DFT results

With r2SCAN, we obtain for PtAg₂ (Immm, No. 71) a computed band gap of 0.00 eV. With Boltzmann equation in r²SCAN, with C's mass set to 1, we obtain for Zr₃PtC (Cmcm, No. 63) (temperature: 300, mass of: C, mass: 1.0) a mean width of the phonons, as a share of their frequency, at 300 K by the Boltzmann equation in r2SCAN, with one element's mass changed of 0.93 %, a share of the lattice thermal conductivity that is tunnelling between modes at 300 K by the Boltzmann equation in r2SCAN, with one element's mass changed of 1.98 %, a share of the heat-carrying phonons' scattering that is by four-phonon collisions at 300 K by the Boltzmann equation in r2SCAN, with one element's mass changed of 3.5 % and a free path beyond which half of the heat is carried at 300 K by the Boltzmann equation in r2SCAN, with one element's mass changed of 61.9 nm. Calculations on CuGa₃P₂Se₂ (P4̄m2, No. 115) with AMSET without the carriers' screening of phonons (r²SCAN's bands fitted to HSE06's, with spin-orbit coupling) yield a mobility of holes at 600 K by AMSET of 32 cm²/(V s), a peak power factor with holes at 600 K by AMSET of 22.1 μW/(cm K²), a Seebeck coefficient with 10¹⁹ holes per cm³ at 600 K by AMSET of 426 μV/K, a peak figure of merit with holes at 600 K for an assumed lattice of 0.69, a mobility of holes at 600 K by AMSET along the second-best axis of 38 cm²/(V s) and a rate at which polar phonons scatter holes in the pure crystal at 600 K of 68.4 per ps. With r2SCAN, we obtain for HgAuS (C2/m, No. 12) a volume of 24.9 Å³ per atom. With r²SCAN+rVV10, we obtain for PtAsP (P2₁3, No. 198) a bulk modulus of 177 GPa. Calculations on the (3 3 1) cubic pyrochlore yttrium pyrogermanate surface with r2SCAN (remark: may be polar) yield a surface energy of 1.62 J/m². Calculations on rock-salt strontium telluride with r2SCAN yield a net moment of 0.00 μB per atom. Calculations on AgV₂O₆ (P1̄, No. 2) with Boltzmann equation in r²SCAN (remark: without scattering by spins) yield a ratio of the lattice thermal conductivity in r2SCAN at 300 K in the best direction to that in the worst of 2.13, a lattice thermal conductivity in r2SCAN at 300 K in the worst direction of 3.46 W/(m K) and a mean lattice thermal conductivity at 300 K by the Boltzmann equation in r2SCAN of 5.56 W/(m K). With HSE06, we obtain for LiSmMo₂O₈ (lithium samarium molybdate) (P1, No. 1) (remark: 4f levels left out) a computed least direct gap of 4.93 eV and a computed band gap with spin-orbit coupling of 4.89 eV. With r2SCAN, we obtain for the (120) surface of ThSc4 (Cmmm) a surface energy of 1.37 J/m². With r2SCAN, we obtain for Sc₄Cu₃Zn (P4/mmm, No. 123) an energy of formation of -0.31 eV per atom. With r2SCAN, we obtain for Zr₃CdO (Pm3̄m, No. 221) a net moment of 0.00 μB per atom. With r2SCAN, we obtain for the (101̄0) Y₂Ge surface (P6̄2m, No. 189) a work function of 3.03 eV. Calculations on PbGeO₃ (lead metagermanate) (R3̄, No. 148) with G0W0 with the Bethe-Salpeter equation (from r²SCAN) (remark: estimated for the indirect exciton, with the direct one at 4.42 eV) yield a computed optical gap by G0W0 and the Bethe-Salpeter equation of 4.23 eV. Experiment gives PbGeO3 (phase not stated) an optical gap of 3.94 eV (powder, nanostructure, flower-like microstructures of nanorods 100-300 nm wide, optical absorption edge). Calculations on TiVS₃ (P2₁/m, No. 11) with r2SCAN yield an energy of formation of -1.42 eV per atom. With r²SCAN, with independent particles, we obtain for LiMg₆Ga (Amm2, No. 38) a film's extinction coefficient k at 365 nm of 3.35 and a film's refractive index n at 365 nm of 0.49. With r2SCAN, we obtain for CaBeO₂ (P3₁21, No. 152) a lattice thermal conductivity along a at 300 K by the Boltzmann equation in r2SCAN of 8.75 W/(m K), a lattice thermal conductivity along b at 300 K by the Boltzmann equation in r2SCAN of 8.75 W/(m K), a lattice thermal conductivity along c at 300 K by the Boltzmann equation in r2SCAN of 10.59 W/(m K), a free path beyond which half of the heat is carried at 300 K by the Boltzmann equation in r2SCAN of 47.3 nm, a mean lattice thermal conductivity with one isotope of each element at 300 K by the Boltzmann equation in r2SCAN of 9.44 W/(m K) and a share of the heat-carrying phonons' scattering that is by four-phonon collisions at 300 K by the Boltzmann equation in r2SCAN of 3.8 %. Calculations on Rb3MnF7 (P4/mbm) with HSE06 yield a volume of 17.8 Å³ per atom. In experiments on Rb3MnF7 (P4/mbm), the volume is 17.35 Å³/atom (diffraction). With HSE06, we obtain for Bi₆SeO₁₂ (R3̄, No. 148) a computed least direct gap of 3.25 eV. Calculations on Cs₇O₂I₃ (Cmmm, No. 65) with r²SCAN+rVV10 (remark: or more) yield a hole mass in the heaviest direction of 50 mₑ. With r²SCANh, we obtain for La₃BiO₇ (Cmcm, No. 63) a volume of 15.9 Å³ per atom. Calculations on the (0001) Zr₅Sn₃B surface (P6₃/mcm, No. 193) with r2SCAN yield a work function of 3.35 eV. Calculations on ZrTe₃ (zirconium tritelluride) (P2₁/m, No. 11) with r²SCAN+rVV10 yield a spin polarisation of the current, negative for the minority spin of 0.00 %, a root-mean-square Fermi velocity of 6.33 10⁵ m/s, a lowest plasma frequency of any direction of 0.73 eV, a resistivity times mean free path of 32.8 10⁻¹⁶ Ω m², a resistivity times mean free path, along the best axis of 15.2 10⁻¹⁶ Ω m² and a resistivity times mean free path, along the worst axis of 338.9 10⁻¹⁶ Ω m². With r2SCAN, we obtain for ThZnAsN (R-3m) an electronic permittivity by r2SCAN of 10.53.